First-principles data

vdW-DF-cx gives Ti2InC (space group P6_3/mmc) (remark: without LO-TO splitting) a top zone-centre optical mode of 646 cm-1.

BLYP predicts that lithium metagermanate (space group Cmc2_1) (remark: without LO-TO splitting) has a top zone-centre optical mode of 745 cm-1.

PBE0 predicts that perovskite YTiO3 (remark: without LO-TO splitting) has a top zone-centre optical mode of 679 cm-1. In the lab, it shows a highest zone-centre phonon of 650 cm⁻¹ (single crystal, 80 K, polarized Raman scattering).

r2SCAN+rVV10 predicts that monoclinic dicopper tin trisulfide (remark: without LO-TO splitting) has a top zone-centre optical mode of 360 cm-1.

PBE+U predicts that CuCrO2 (space group R-3m) (remark: without LO-TO splitting) has a top zone-centre optical mode of 661 cm-1. In experiments on CuCrO2 (R-3m), the highest zone-centre phonon is 702.7 cm⁻¹ (3-layer polytype, powder, Raman).

HSEsol predicts that zinc-blende mercury(II) selenide (remark: without LO-TO splitting) has a top zone-centre optical mode of 128 cm-1. Measurements on it find a highest zone-centre phonon of 132 cm⁻¹ (far-infrared reflectivity).

r2SCAN-L predicts that potassium iodide (space group Fm-3m) (remark: without LO-TO splitting) has a top zone-centre optical mode of 102 cm-1. Experiment gives KI (Fm-3m) a highest zone-centre phonon of 101 cm⁻¹ (film, far-infrared transmission).

r2SCAN+D3 gives cubic calcium difluoride (remark: without LO-TO splitting) a top zone-centre optical mode of 333 cm-1. As measured, it has a highest zone-centre phonon of 320 cm⁻¹ (fluorite, Raman spectroscopy).